Calculated properties

With GGA-PBEsol, we obtain for trigonal VSiC2 (P3m1, No. 156) (under biaxial strain of +0.8% in the (0001) plane) a lattice strain perpendicular to the (0001) planes of -0.610 %.
Calculations on TiSiO4 (Cmmm) with MS2 yield a conduction-band effective mass of 0.86 m0.
With MACE-MPA-0 (machine-learned potential), we obtain for trigonal Co3Ag2Cu (P3m1, No. 156) (remark: without LO-TO splitting) a highest Γ-point phonon frequency of 225 cm⁻¹.
Calculations on tetragonal InScSe2 (I4/mcm, No. 140) with PET-OMAD-S (machine-learned potential) (remark: without LO-TO splitting) yield a highest Γ-point phonon frequency of 317 cm⁻¹.
Calculations on hexagonal ZnSnN2 (P-6m2, No. 187) with GGA-PBEsol (remark: doubtful) yield a D(E) averaged from about 0.2 eV below to about 0.2 eV above EF of 0.105 states/eV per atom.
Experiment gives NaBiS2 (alloy, Fm-3m) a band gap of 1.4 eV (nanostructure, optical absorption). With GGA-PBEsol, we obtain for NaBiS2 (R-3m) (+1.5% biaxial strain in the (0001) plane) a calculated energy gap of 1.24 eV.
When BAs (cubic, F-43m) is measured, the band gap is 1.81 eV. With HSE06@PBE, we obtain for hexagonal BAs (P-6m2, No. 187) a calculated energy gap of 0.93 eV.
With DFT-LDA, we obtain for monoclinic BaPbN2C2S2Cl2 (Pm, No. 6) (-0.8% axial strain in the [010] direction) (remark: doubtful) a harmonic mean of the directional hole effective masses of 0.933 m0.